## Ba2Fe2O5 (space group Imma), at 300 K
r2SCAN+U results
cubic anharmonicity of the forces at classical thermal amplitudes as a percentage of the harmonic term: 17
100 × τ_4ph⁻¹/τ_total⁻¹ for heat-carrying modes: 15
tunnelling contribution as a percentage of thermal conductivity: 26

## gallium sesquisulfide (space group Cm), at 600 K
r2SCAN+rVV10 results
median v_g of heat-carrying phonons along the direction of lowest κ: 1.5 km s⁻¹
κ-weighted median phonon lifetime for transport along the least conductive direction: 23 ps

## cobalt arsenic sulfide (space group P213)
r2SCAN results
average second-order on-site IFC of Co atoms: 255 N/m
average second-order on-site IFC of As atoms: 224 N/m
average second-order on-site IFC of S atoms: 211 N/m

## NaCl-type potassium iodide, electrons
r2SCAN + SOC results
Seebeck coefficient α for a doping density of 1e+18/cm³ at 600 K: -444 μV K⁻¹
Seebeck coefficient α for a doping density of 1e+19/cm³ at 600 K: -250 μV K⁻¹
Seebeck coefficient α for a doping density of 1e+20/cm³ at 600 K: -92 μV K⁻¹

## Sr2LuNbO6 (space group P21/c)
r2SCAN results
square root of the a-axis mean-square displacement of Nb at 298 K: 0.057 angstrom
root mean square displacement (RMSD) of Nb along the crystallographic b axis at 298 K: 0.057 angstrom
root-mean-square displacement of niobium along the c axis at 298 K: 0.057 angstrom
square root of the a-axis mean-square displacement of O at 298 K: 0.088 angstrom
root mean square displacement (RMSD) of O along the crystallographic b axis at 298 K: 0.092 angstrom
root-mean-square displacement of oxygen along the c axis at 298 K: 0.090 angstrom

## Ho6 Mn1 Te2 (space group P-62m)
r2SCAN+rVV10 results
percent expansion of the a axis for 1% volume expansion: 0.28
percent c-axis strain at 1% volumetric strain: 0.44

## Br2 Mg2 Se1 (space group R-3m)
r2SCAN+rVV10 results
remark: without LO-TO splitting
maximum zone-center phonon frequency (no LO-TO splitting): 338 cm^-1

## Fe3Si (space group Fm-3m)
r2SCAN results
mean phonon frequency ⟨ω⟩ for Fe atoms: 226 cm^-1
mean phonon frequency ⟨ω⟩ for Si atoms: 264 cm^-1

## Ca3 O7 Ti2 (space group I4/mmm), electrons
HSE06 + SOC results
Seebeck coefficient α for a doping density of 1e+18/cm³ at 600 K: -595 μV K⁻¹
Seebeck coefficient α for a doping density of 1e+19/cm³ at 600 K: -397 μV K⁻¹
Seebeck coefficient α for a doping density of 1e+20/cm³ at 600 K: -206 μV K⁻¹
Seebeck coefficient α for a doping density of 1e+21/cm³ at 600 K: -51 μV K⁻¹

## Hf1 O4 V1 (space group C2/m)
r2SCAN+U results
percent expansion of the a axis for 1% volume expansion: 0.25
Δb/b (%) per 1% ΔV/V: 0.42
percent c-axis strain at 1% volumetric strain: 0.19

## rubidium chlorochromate (space group P21/c)
r2SCAN results
frequency of the strongest IR mode: 1005 cm^-1
intensity of the strongest IR band: 499 km/mol
total intensity of the IR-active modes: 1456 km/mol
highest infrared-active longitudinal optical mode frequency: 1045 cm^-1

## Mo1 N3 Y1 (space group P21/m), at 600 K
r2SCAN results
lattice thermal conductivity along the a axis within a single 100 nm grain: 3.8 W/m-K
κ_L along b in a single 100 nm grain: 7.7 W/m-K
lattice contribution to the thermal conductivity along c within one grain of size 100 nm: 3.2 W/m-K

## Ba1 O8 Pt1 V2 (space group P-3)
r2SCAN results
one-dimensional rms displacement of Ba atoms at 0 K: 0.042 angstrom
one-dimensional rms displacement of Pt atoms at 0 K: 0.028 angstrom
one-dimensional rms displacement of V atoms at 0 K: 0.038 angstrom
one-dimensional rms displacement of O atoms at 0 K: 0.061 angstrom

## Sr2WN3 (space group P-1), at 600 K
r2SCAN results
cubic anharmonicity of the forces at classical thermal amplitudes as a percentage of the harmonic term: 21
100 × τ_4ph⁻¹/τ_total⁻¹ for heat-carrying modes: 14
tunnelling contribution as a percentage of thermal conductivity: 19

## Ag2 Sn1 Te3 (space group Cmc21)
r2SCAN+rVV10 results
mean phonon frequency ⟨ω⟩ for Ag atoms: 78 cm^-1
mean phonon frequency ⟨ω⟩ for Sn atoms: 125 cm^-1
mean phonon frequency ⟨ω⟩ for Te atoms: 104 cm^-1

## AgCu2InF8 (space group I-4)
r2SCAN results
remark: has imaginary modes; without LO-TO splitting
maximum zone-center phonon frequency (no LO-TO splitting): 529 cm^-1

## ordered In0.75Al0.25As (space group P-43m)
HSE06 + SOC results
intrinsic electrical conductivity divided by the relaxation time at 600 K: 0.00045 ×10¹⁸ per Ω m s
intrinsic electrical conductivity divided by the relaxation time at 900 K: 0.017 ×10¹⁸ per Ω m s

## Li3Ga(BO3)2 (space group P-1)
r2SCAN results
atomic volume: 10 Å³ per atom
measured: volume = 9.46 Å³/atom (diffraction)

## Ag2HgGeSe3S (space group Cm)
r2SCAN + SOC results
remark: The undoped crystal's own electrons and holes change the coefficient by 10 μV/K or more up to 10¹⁹ per cm³ at 600 K and up to 10²⁰ at 900 K, and the second set's often at heavier doping and lower temperature too. Those values, of which some even have their sign reversed, hang on the gap, and on giving electrons and holes the same relaxation time. r2SCAN usually makes a gap too narrow. HSE06 gives these bands a gap of 0.82 eV
undoped σ/τ along the least conducting axis at 300 K: 0.0019 ×10¹⁸ per Ω m s
undoped σ/τ along the least conducting axis at 600 K: 0.13 ×10¹⁸ per Ω m s
undoped σ/τ along the least conducting axis at 900 K: 0.70 ×10¹⁸ per Ω m s

## Cl4 I2 O6 Pb3 (space group C2/c)
r2SCAN results
square root of the a-axis mean-square displacement of Cl at 298 K: 0.141 angstrom
root mean square displacement (RMSD) of Cl along the crystallographic b axis at 298 K: 0.155 angstrom
root-mean-square displacement of chlorine along the c axis at 298 K: 0.149 angstrom
square root of the a-axis mean-square displacement of O at 298 K: 0.147 angstrom
root mean square displacement (RMSD) of O along the crystallographic b axis at 298 K: 0.136 angstrom
root-mean-square displacement of oxygen along the c axis at 298 K: 0.148 angstrom

## ordered W0.75Mo0.25 (space group Immm)
r2SCAN results
energy below which phonons contribute half of the electrical resistivity at 77 K: 19 meV

## F2 Ge1 O1 Sn1 (space group C2/m), at 300 K
r2SCAN+rVV10 results
median mean free path of heat-carrying phonons: 12 nm
median group velocity of heat-carrying phonons: 1.7 km s⁻¹
median relaxation time τ of the heat carriers: 6.7 ps

## F5 Rh1 Sr1 (space group C2/c)
r2SCAN results
remark: has imaginary modes; without LO-TO splitting
maximum zone-center phonon frequency (no LO-TO splitting): 588 cm^-1

## TiOBr (space group Pmmn), at 300 K
r2SCAN+U+rVV10 results
cubic anharmonicity of the forces at classical thermal amplitudes as a percentage of the harmonic term: 17
100 × τ_4ph⁻¹/τ_total⁻¹ for heat-carrying modes: 16
tunnelling contribution as a percentage of thermal conductivity: 2